Computed values

Co-Ni compound Co3Ni8 (space group C2/m, #12), (100) face, 3.8 Å film; HSE06; theoretical band gap 0.00 eV
Cu3AsS4 (space group P-43m), Ga substituting for Cu, 1 in 12; LDA; mean density of states in a window of roughly ±0.4 eV centred on EF 0.388 states/eV per atom
ordered Zn2Si0.5Ge0.5Se4 (space group I-4, #82); HSE06; heat of formation -0.55 eV/atom
Cs-Rb-Mg-Sn compound CsRbMgSn (space group Amm2, #38), neutral point defect Mg_Sn (site 1 of 2), 32-atom cell; PBEsol (remark: doubtful: the moment doesn't fit the electron count, so bands are partly filled on this k-mesh); theoretical electronic gap between occupied and empty levels 0.000 eV
ThRh4B4 (space group P42/nmc), barium incorporated on the thorium sublattice, site fraction 1/4; r2SCAN; mean density of states in a window of roughly ±0.4 eV centred on EF 0.418 states/eV per atom
NaGaTe2 (space group I-42d), Ge substituting for Ga, 1 in 8; PBEsol+D3(BJ) (remark: doubtful: it includes the strain energy of another functional's geometry); substitution energy E_sub 1.36 eV
GdTaO4 (space group P2/c); r2SCAN; maximum site-projected spin moment 6.751 Bohr magnetons
V-Au compound V5Au (space group Cmmm, #65), (100) face, 8.7 Å film; r2SCAN; WF 4.85 eV
Mg-Pd-Zn compound Mg5PdZn2 (space group Fmmm, #69); PBEsol (remark: doubtful: the k-mesh, or the interpolation on it, may be too coarse); unit-cell parameter a 9.735 Å; unit-cell edge length b 9.809 Å; c-axis lattice parameter 12.38 Å
Ta-Ni compound TaNi3 (space group P6_3/mmc, #194), (0001) face, 8.5 Å film; PBEsol; mean density of states in a window of roughly ±0.2 eV centred on EF 0.665 states/eV per atom
Ca-La-Zn-Ga compound Ca2LaZn2Ga2 (space group R-3m, #166), (11-20) face, 11.1 Å film; PBEsol (remark: doubtful: the cells may differ in a second way, such as a distortion that only some of them made, so their differences needn't come from the stated change); surface energy 1.05 J/m^2
CoNiCuAl2 (space group P3m1), Au substituting for Cu, 1 in 6; PBEsol; mean density of states in a window of roughly ±0.4 eV centred on EF 0.607 states/eV per atom
eta-Sn4Au (space group Ccce, #68); r2SCAN; cell volume per atom 25.5 Å³ per atom; vs measured: Sn4Au (Aea2): volume = 24.84 Å³/atom (diffraction)
Yb-Mg-Sn compound YbMgSn (space group P31m, #157), neutral point defect Yb_Mg, 27-atom cell, from the pure elements; PET-OMat-S (machine-learned potential); formation energy E_f -0.06 eV
Sr2H2BrI (space group P4mm, #99), point defect Te_I, 1 in 8; r²SCAN+D3(BJ); cell spin magnetic moment 1 Bohr magnetons; maximum site-projected spin moment 0.579 Bohr magnetons
tantalum molybdenum chromium carbide (Ta2Mo3CrC6) (space group P3m1, #156), neutral point defect V_Mo (site 2 of 3), 48-atom cell; r2SCAN; mean radial displacement of the defect's first coordination shell (positive outward) 0.099 Å; largest displacement of a host atom 0.121 Å
ordered SrPd2P0.5As1.5 (space group P-4m2, #115), neutral point defect Pd_As (4-fold site), 40-atom cell; AM05; mean density of states in a window of roughly ±0.4 eV centred on EF 0.539 states/eV per atom
Sc-Pd-Ag compound Sc4PdAg3 (space group P4/mmm, #123); r²SCAN+D3(BJ); mean density of states in a window of roughly ±0.4 eV centred on EF 0.790 states/eV per atom
IrPt4Pd3 (space group C2/m); HISS; mean density of states in a window of roughly ±0.4 eV centred on EF 0.955 states/eV per atom
cobalt nickel copper silicide (CoNiCuSi) (space group F-43m, #216); HSE06; mean density of states in a window of roughly ±0.4 eV centred on EF 0.313 states/eV per atom; spin polarization around the Fermi energy -17.92 %; maximum site-projected spin moment 1.706 Bohr magnetons
PdAl (space group P213), Li substituting for Pd, 1 in 16; LDA; mean density of states in a window of roughly ±0.4 eV centred on EF 0.235 states/eV per atom
zirconium palladium selenide (Zr2PdSe6) (space group C2/m, #12), (100) face, 9.9 Å film; PBEsol; surface energy 0.60 J/m^2
Ba-Rh-Zn compound BaRh2Zn (space group R3m, #160), (11-20) face, 10.9 Å film; HSE06; WF 3.12 eV
Ca-Y-Cu compound CaY2Cu (space group P4/mmm, #123), (110) face, 12.4 Å film; HSE06; WF 3.00 eV
ZnSnSeTe (space group Cm, #8), neutral point defect V_Se, 36-atom cell, from the pure elements; r²SCAN+SOC (remark: doubtful: it includes the strain energy of another functional's geometry); formation energy E_f 1.95 eV
Sn4TiS5Se5 (space group Cm, #8), 2D form, 2 layers; rVV10 (remark: doubtful); ionisation energy 6.01 eV
ordered Zr0.5Ti0.5MoC2 (space group C2/m, #12), (010) face, 6.2 Å film; LDA (remark: doubtful: it includes the strain energy of another functional's geometry); surface energy 3.35 J/m^2
nickel germanide (Ni5Ge) (space group Cmmm, #65), (100) face, 10.6 Å film; HSE06; theoretical band gap 0.00 eV
NiSe (nickel selenide), film, in (110) orientation,, about 9 Å thick, with Te for the outermost Se; HSE06; mean density of states in a window of roughly ±0.2 eV centred on EF 0.599 states/eV per atom
Ga5N2P3 (space group Imm2, #44), (100) face, 3.6 Å film; HSEsol; CBM depth below vacuum 3.36 eV
RbSbTe2 (space group R-3m, #166), neutral point defect V_Te, 28-atom cell, from the pure elements; SCAN+rVV10 (remark: doubtful: it includes the strain energy of another functional's geometry); formation energy E_f 2.11 eV
barium silver arsenide (Ba8AgAs5) (space group I-4, #82), neutral point defect Ag_As (site 2 of 2), 28-atom cell, from the pure elements; MACE-MPA-0 (machine-learned potential); formation energy E_f 2.10 eV